According to r²SCAN+D3(BJ), a gold dopant on an antimony site (3-fold site) in Sb2AsS2 (C2/m, #12) (1-in-12 replacement) has a lattice parameter a of 10.61 Å, a cell parameter along the b axis of 4.021 Å, a lattice constant c of 12.24 Å, an average bond length at the dopant site (3 nearest neighbors) of 2.482 Å and a relative change in volume per atom of -1.530 %.
In experiments on MnCo2Ge (Fm-3m), the ordered moment is 3.25 μB (for Mn, XMCD). At the r²SCAN+rVV10 level, MnCo2Ge (Fm-3m) shows a density of electronic states g(E) within roughly 0.4 eV on either side of the Fermi level of 0.363 states/eV per atom, a spin polarisation near the Fermi level of 62.23 % and a largest on-site spin moment of 3.226 μB.